compound & symmetry & case & theory & remark & result & observed \\
\hline
Ni2Ag2In5Bi & P3m1 & -1.5% biaxial strain in the (0001) plane & SevenNet-0 (machine-learned potential) & - & volume 21.6 Å³ per atom & - \\
CaCoIn & Pnma & - & r2SCAN & doubtful: a missing or small moment may come from starting with too little spin, or none & formation energy 0.04 eV per atom & - \\
hexagonal-diamond Ge & No. 194 & - & LDA & - & volume 22.3 Å³ per atom & Ge (Fd-3m): volume 22.63 Å³/atom (diffraction) \\
Ga₂Ag₂La & No. 139 & - & r2SCAN & - & formation energy -0.47 eV per atom & - \\
Ag₅FCl₄ & No. 139 & +2.4% biaxial strain in the (001) plane & vdW-DF2 & - & computed smallest direct gap 1.405 eV & - \\
BaSiCl6 & Fm-3m & - & PET-MAD-S 1.6 (machine-learned potential) & - & shear modulus (Hill average) 8.52 GPa; Young's modulus (Hill average) 22.99 GPa; elastic constant C11 63.31 GPa; elastic constant C12 6.46 GPa; elastic constant C44 2.61 GPa; Poisson's ratio (Hill average) 0.349 & - \\
hcp Pd & - & - & PBEsol & - & volume 14.7 Å³ per atom & Pd (Fm-3m): volume 14.71 Å³/atom (diffraction) \\
ZnMg₄S₄Se & No. 1 & - & r2SCAN & - & electron effective mass 0.25 electron masses & - \\
Nb7Co6 & R-3m & +0.5% uniaxial strain along [11-20] & PET-OMat-S (machine-learned potential) & - & volume 14.5 Å³ per atom & - \\
ZnNiCo₂Lu₄ & No. 166 & - & r2SCAN & - & bulk modulus 100 GPa & - \\
ZnCaSrP₂ & No. 36 & -3% biaxial strain in the (001) plane & PBEsol & - & energy relative to the unstrained cell 16.12 meV/atom; mean in-plane stress, positive in tension -3.835 GPa & - \\
RhRb₃O₄ & No. 139 & -1% uniaxial strain along [100] & r2SCAN & - & lattice constant c 7.341 Å; density 4.494 g/cm³; mean distance to the nearest neighbour 2.246 Å; shortest distance from O to its first shell of neighbours 1.853 Å; longest distance from O to its first shell of neighbours 1.853 Å; mean transverse strain 0.337 % & - \\
MnFe3Te4 & P-42m & - & PBEsol & - & volume 22.7 Å³ per atom & - \\
Ir₂Co₃Si₅ & No. 123 & - & mBEEF & doubtful: it includes the strain energy of another functional's geometry & formation energy -0.36 eV per atom & - \\
LaCuGeI & R-3m & - & r²SCAN+D3(BJ) & - & density of states within about 0.2 eV of the Fermi level 0.453 states/eV per atom & - \\
W₃Se₃S₂Te & No. 8 & - & vdW-DF-cx & - & computed smallest direct gap 1.277 eV & - \\